{"formula": "LiPtIn2", "sg": "Fm-3m", "xc": "DFT-r2SCAN", "magnetic moment [μB/atom]": 0.00}
{"formula": "Hf3N2S", "sg": "P-6m2", "case": "wavelength: 633, thickness: 10", "xc": "r2SCAN, from the optical spectrum", "Drude plasma frequency [eV]": 3.15}
{"formula": "LiMgAgHg", "sg": "F-43m", "xc": "PBEsol with the coupling to phonons", "linear specific heat coefficient [mJ/(mol K²)]": 3.94}
{"formula": "CsGaO2", "sg": "Cmmm", "xc": "DFT-r2SCAN", "high-frequency relative permittivity": 2.83, "frequency of the lowest-lying optic mode at the zone centre [cm⁻¹]": -64, "top of the phonon spectrum at Γ with the LO–TO correction applied [cm⁻¹]": 872}
{"formula": "Bi3Te2Cl10", "sg": "P-1", "xc": "r2SCAN+rVV10", "mean atomic volume [Å³ per atom]": 28.9}
{"formula": "Ge2ON2", "sg": "Cmc21", "xc": "the Bethe-Salpeter equation (on r2SCAN's bands)", "lowest singlet exciton binding energy from the Bethe–Salpeter equation [eV]": 0.338, "energy separation from S_1 to the first bright excitonic state [meV]": 0.000, "total oscillator strength of the lowest bright exciton [per nm³]": 0.30, "first bright exciton's oscillator strength in its most strongly absorbed polarisation [per nm³]": 0.9, "singlet–triplet exchange splitting of the lowest exciton [meV]": 88.0}
{"formula": "AuCu3-type ThSn3", "xc": "DFT-r2SCAN", "r2SCAN resistivity of a square wire of width 8 nm at room temperature [uOhm cm]": 28.8}
{"formula": "sodium orthotitanate", "sg": "Cmcm", "xc": "r2SCAN+rVV10", "magnetic moment [μB/atom]": 0.00}
{"formula": "U2Ru3Ga", "sg": "R-3m", "xc": "DFT-r2SCAN", "spin polarization of the current (negative for minority spin) [%]": -11, "lowest intraband plasma frequency over all polarization directions [eV]": 2.90, "maximum plasma frequency over all directions [eV]": 3.65, "bulk resistivity times mean free path, ρ_0λ [10⁻¹⁶ Ω m²]": 13.2, "minimum ρλ over the transport axes [10⁻¹⁶ Ω m²]": 10.2, "worst-axis ρλ product [10⁻¹⁶ Ω m²]": 15.5}
{"formula": "potassium metaphosphate", "sg": "Pnma", "xc": "DD-r2SCANH", "offset of the lowest direct gap above the band gap computed with DD-r²SCANH [eV]": 0.00}
{"formula": "cotunnite-type strontium dihydride", "xc": "r2SCAN+rVV10", "E_f [eV/atom]": -0.69, "expt.": "formation enthalpy = -177 kJ/mol (α, PbCl2 type, 298 K)"}
{"formula": "LiCo2P2", "sg": "I4/mmm", "xc": "DFT-PBEsol", "density [g/cm3]": 5.11, "N(E_F) [per eV per atom]": 0.62}
{"formula": "CoNi2Ga2Ge", "sg": "Cmmm", "xc": "DFT-r2SCAN", "density [g/cm3]": 7.81, "energy above the convex hull of competing phases [meV per atom]": 50, "E_coh [eV/atom]": 4.19, "N(E_F) [per eV per atom]": 0.41}
{"formula": "CaAg2(011) surface", "sg": "Imma", "xc": "RPBE", "remark": "relaxed again to a volume 8% larger than its try's", "O adsorption energy (RPBE) [eV]": -0.79}
{"formula": "CoGaCrS4", "sg": "P3m1", "xc": "r2SCAN+rVV10", "maximum local moment m_max [μ_B]": 2.73, "magnetisation μ_0M [T]": 0.00, "E(lowest non-FM order) − E(FM) [meV per magnetic atom]": -87}
{"formula": "ThBiPo", "sg": "I4/mmm", "xc": "DFT-PBEsol", "phonon-limited electrical resistivity at room temperature in the lowest-resistivity direction [uOhm cm]": 23.77, "resistivity anisotropy ρ_max/ρ_min": 6.34, "phonon-limited electrical resistivity at 77 K from the Ziman formula [uOhm cm]": 7.25, "phonon-limited temperature coefficient of resistivity α (300 K) [% per K]": 0.34, "Drude scattering time τ at room temperature [fs]": 12.9, "plasma frequency (PBEsol) [eV]": 3.39}
{"formula": "Ac2BiPo", "sg": "P4/mmm", "xc": "DFT-PBEsol", "logarithmic average phonon frequency ω_log [meV]": 7.9, "λ_ep⟨(ħω)²⟩ [meV²]": 22}
{"formula": "RbZn2AsTe", "sg": "P3m1", "xc": "DFT-HSE06", "magnetic moment [μB/atom]": 0.00}
{"formula": "CdXe3", "sg": "P63/mmc", "xc": "DFT-HSE06", "theoretical band gap E_g [eV]": 4.02}
{"formula": "Ca3InH", "sg": "Pm-3m", "xc": "DFT-r2SCAN", "mean atomic volume [Å³ per atom]": 24.7}
{"formula": "bismuth thioiodide", "sg": "Pmmn", "xc": "DD-r2SCANH with spin-orbit coupling", "theoretical band gap E_g [eV]": 1.34, "expt.": "BiSI (Pnma): band gap = 1.63 eV (band-edge photoluminescence peak at room temperature)"}
{"formula": "Cu2ZnSiS4", "sg": "Pmn21", "xc": "DFT-r2SCAN", "E_f [eV/atom]": -0.68}
{"formula": "LiRhF4", "sg": "Cmmm", "xc": "DFT-r2SCAN", "mean atomic volume [Å³ per atom]": 11.1}
{"formula": "SiHBr", "sg": "Pnma", "xc": "the Bethe-Salpeter equation (on r2SCAN's bands)", "lowest singlet exciton binding energy from the Bethe–Salpeter equation [eV]": 0.885, "energy separation from S_1 to the first bright excitonic state [meV]": 0.000, "total oscillator strength of the lowest bright exciton [per nm³]": 1.44, "first bright exciton's oscillator strength in its most strongly absorbed polarisation [per nm³]": 4.3, "singlet–triplet exchange splitting of the lowest exciton [meV]": 203.2}
{"formula": "BaFe2Se4", "sg": "I4/m", "xc": "DFT-r2SCAN", "electron effective mass for density of states calculations [m_0]": 6.40, "m*_e along the lightest axis [m_0]": 2.11, "largest principal value of the conduction-band effective mass tensor [m_0]": 3.03, "splitting between the lowest and next conduction bands at the conduction band minimum [eV]": 0.22, "density of states effective mass of holes m_dh [m_0]": 6.10, "lowest hole effective mass in any crystal direction [m_0]": 0.65}
{"formula": "In2Sn17", "sg": "P-1", "xc": "r2SCAN+rVV10", "magnetic moment [μB/atom]": 0.00}
{"formula": "Hg2Sb2Te3", "sg": "R-3m", "xc": "r2SCAN+rVV10", "E_f [eV/atom]": -0.07}
{"formula": "lead(II) chromate", "sg": "I41/amd", "xc": "the Bethe-Salpeter equation (on r2SCAN's bands)", "lowest singlet exciton binding energy from the Bethe–Salpeter equation [eV]": 0.459, "singlet–triplet exchange splitting of the lowest exciton [meV]": 571.2}
{"formula": "molybdic anhydride-II", "sg": "P21/m", "xc": "r2SCAN+D4", "electron effective mass for density of states calculations [m_0]": 2.62, "smallest splitting between the lowest and next conduction bands near the conduction band minimum [eV]": 0.05, "m*_e along the lightest axis [m_0]": 0.61, "splitting between the lowest and next conduction bands at the conduction band minimum [eV]": 0.08, "density of states effective mass of holes m_dh [m_0]": 5.24, "smallest energy separation to the next band among states near the valence band maximum [eV]": 0.00}
{"formula": "SrPdP", "sg": "P63/mmc", "case": "ion: H, by: interstitial, directions: 1", "xc": "a learned potential (on structures that it relaxed and DFT didn't)", "ML-potential diffusion barrier for interstitial hydrogen along the most favourable path [eV]": 0.57}
{"formula": "CuAlGe2As4", "sg": "I-4", "xc": "HSE06 with spin-orbit coupling", "minimum direct gap minus fundamental gap from HSE06 with spin-orbit coupling [eV]": 0.07, "HSE06 band gap reduction due to spin-orbit coupling [eV]": 0.08}
{"formula": "Ba2MgReO6", "sg": "Fm-3m", "xc": "r2SCAN, for the best-conducting or the mean polarisation", "energy of the lowest-lying plasmon mode for the most conducting or the mean polarization [eV]": 0.91}